DFT results

SevenNet-l3i5 (machine-learned potential) predicts that ordered Ga<sub>0.5</sub>InAl<sub>0.5</sub>O<sub>3</sub> (space group R3) has a lowest optical phonon at the zone centre (negative if imaginary) of 135.0 cm⁻¹.

Experimentally, MoSSe (P3m1) has a highest zone-centre phonon of 442 cm⁻¹ (film, 1 layer, 10 K, Raman). LDA gives MoSSe (space group P-6m2) (sheared by +6.75% between the [11-20] and [1-100] axes) (remark: without LO-TO splitting) a top optical phonon of 463 cm⁻¹.